{"compound": "zirconium triselenide", "space_group": "P21/m", "system": "Te substitutional on Zr, site fraction 1/8", "measured": "undoped ZrSe3 (ZrSe3 type, P21/m): optical gap = 1.25 eV", "method": "revM11", "calculated maximum gap around the Fermi energy [eV]": 5.698, "calculated energy gap between occupied and unoccupied states [eV]": 5.698}
{"compound": "Hg2Zn3Te5", "space_group": "Cm", "method": "HSE06", "calculated maximum gap around the Fermi energy [eV]": 1.123, "calculated energy gap between occupied and unoccupied states [eV]": 1.123}
{"compound": "3R-YCuO2", "system": "Ta substitutional on Y, site fraction 1/7", "measured": "undoped YCuO2 (phase not stated): optical gap = 3.5 eV", "method": "DD-r2SCANH", "remark": "doubtful: the moment doesn't fit the electron count, so bands are partly filled on this k-mesh", "calculated maximum gap around the Fermi energy [eV]": 2.085, "calculated energy gap between occupied and unoccupied states [eV]": 0.000, "total spin magnetic moment of the cell [Bohr magnetons]": 1.25, "largest single-site spin moment (m_max) [Bohr magnetons]": 0.816}
{"compound": "Hf4SSe7", "space_group": "Pm", "system": "Zr substitutional on Hf (site 3 of 4), site fraction 1/8", "method": "rVV10", "calculated maximum gap around the Fermi energy [eV]": 0.409, "calculated energy gap between occupied and unoccupied states [eV]": 0.409}
{"compound": "Al2SiTe", "space_group": "I-42d", "system": "Zn substituting for Al, 1 in 16", "method": "HSE06", "calculated maximum gap around the Fermi energy [eV]": 1.383, "calculated energy gap between occupied and unoccupied states [eV]": 0.000}
{"compound": "Cd5ZnTe6", "space_group": "R3", "system": "Se substitutional on Te (site 3 of 4), site fraction 1/12", "method": "HSE06", "remark": "doubtful", "calculated maximum gap around the Fermi energy [eV]": 1.585}
{"compound": "NaBa3RuO6", "space_group": "R-3c", "system": "Co substituting for Ru, 1 in 4", "method": "PBEsol", "remark": "not the ground state; doubtful: the moment doesn't fit the electron count, so bands are partly filled on this k-mesh", "calculated maximum gap around the Fermi energy [eV]": 0.515, "calculated energy gap between occupied and unoccupied states [eV]": 0.000}
{"compound": "Cd2SSe", "space_group": "P-1", "system": "P substitutional on S (site 1 of 2), site fraction 1/9", "method": "HSE06", "calculated maximum gap around the Fermi energy [eV]": 0.815, "calculated energy gap between occupied and unoccupied states [eV]": 0.000}
{"compound": "stannite copper zinc silicon sulfide", "system": "Ga substitutional on Zn, site fraction 1/4", "measured": "undoped Cu2ZnSiS4 (β): optical gap = 3.2 eV (powder, approximate, edge from α/β mixture, diffuse reflectance)", "method": "HSE06", "calculated maximum gap around the Fermi energy [eV]": 1.078, "calculated energy gap between occupied and unoccupied states [eV]": 0.000}
{"compound": "delafossite AgAlO2", "space_group": "R-3m", "system": "Ru substituting for Ag, 1 in 7", "measured": "undoped AgAlO2 (R-3m): optical gap = 3.6 eV (powder, diffuse reflectance)", "method": "HSE06", "remark": "doubtful", "calculated maximum gap around the Fermi energy [eV]": 1.021}
{"compound": "monoclinic indium germanate", "measured": "band gap = 4.43 eV", "method": "WC", "calculated maximum gap around the Fermi energy [eV]": 1.940, "calculated energy gap between occupied and unoccupied states [eV]": 1.940}
{"compound": "B3 aluminum arsenide", "system": "Bi substitutional on As, doped with 6.25% bismuth", "measured": "undoped AlAs (zincblende, F-43m): band gap = 2.13 eV (300 K)", "method": "HSE06", "calculated maximum gap around the Fermi energy [eV]": 1.772, "calculated energy gap between occupied and unoccupied states [eV]": 1.772}
{"compound": "NaInTiF6", "space_group": "P312", "system": "neutral F interstitial, 27 atoms per supercell", "method": "RS-DDH", "remark": "doubtful", "calculated maximum gap around the Fermi energy [eV]": 3.639}
{"compound": "LiCa4B3N6", "space_group": "Im-3m", "method": "r2SCAN+SOC", "calculated maximum gap around the Fermi energy [eV]": 2.710, "calculated energy gap between occupied and unoccupied states [eV]": 2.710}
{"compound": "BaCoSO", "space_group": "P21/m", "system": "Na substitutional on Ba, site fraction 1/8", "measured": "undoped BaCoSO (Cmcm): band gap = 1.3 eV (single crystal, 295 K, optical conductivity from reflectance)", "method": "HSE06", "calculated maximum gap around the Fermi energy [eV]": 2.021, "calculated energy gap between occupied and unoccupied states [eV]": 2.021, "total spin magnetic moment of the cell [Bohr magnetons]": 1, "largest single-site spin moment (m_max) [Bohr magnetons]": 2.799}
{"compound": "RaSr3S4", "space_group": "Cmmm", "system": "neutral Sr interstitial, 32 atoms per supercell", "method": "HSE06", "calculated maximum gap around the Fermi energy [eV]": 3.224, "calculated energy gap between occupied and unoccupied states [eV]": 0.000}
{"compound": "BaCF", "space_group": "C2/m", "method": "HLE17", "calculated maximum gap around the Fermi energy [eV]": 4.355, "calculated energy gap between occupied and unoccupied states [eV]": 4.355}
{"compound": "Hf3Sn2S3Se7", "space_group": "P3m1", "method": "HSE06+D3(BJ)", "calculated maximum gap around the Fermi energy [eV]": 1.241, "calculated energy gap between occupied and unoccupied states [eV]": 1.241}
{"compound": "LiCuAl2Se4", "space_group": "I-4", "system": "Zn substitutional on Li, site fraction 1/8", "method": "r2SCAN", "calculated maximum gap around the Fermi energy [eV]": 2.091, "calculated energy gap between occupied and unoccupied states [eV]": 0.000}
{"compound": "CuCNS", "space_group": "P63mc", "system": "Nb substitutional on Cu, site fraction 1/8", "measured": "undoped CuCNS (P63mc): band gap = 3.6 eV", "method": "DD-r2SCANH", "remark": "doubtful", "calculated maximum gap around the Fermi energy [eV]": 1.962}
{"compound": "BeHg6Te7", "space_group": "R3", "system": "Ga substitutional on Hg (site 1 of 2), site fraction 1/12", "method": "HSE06", "calculated maximum gap around the Fermi energy [eV]": 0.322, "calculated energy gap between occupied and unoccupied states [eV]": 0.000}
{"compound": "platinum(II) sulfide", "space_group": "P42/m", "system": "I substitutional on S, site fraction 1/16", "measured": "undoped PtS (P42/mmc): band gap = 1.4 eV (powder, diffuse reflectance)", "method": "rMS-RPBEl", "calculated maximum gap around the Fermi energy [eV]": 0.203, "calculated energy gap between occupied and unoccupied states [eV]": 0.000}
{"compound": "Al6P5Sb", "space_group": "P3m1", "system": "Si substituting for P (site 5 of 5), 1 in 15", "method": "HSE06", "calculated maximum gap around the Fermi energy [eV]": 0.418, "calculated energy gap between occupied and unoccupied states [eV]": 0.000}
{"compound": "chalcopyrite cadmium silicon arsenide", "space_group": "I-42d", "system": "Ge substitutional on Cd, site fraction 1/10", "measured": "undoped CdSiAs2 (chalcopyrite, I-42d): band gap = 1.55 eV", "method": "HSE06", "calculated maximum gap around the Fermi energy [eV]": 0.706, "calculated energy gap between occupied and unoccupied states [eV]": 0.706}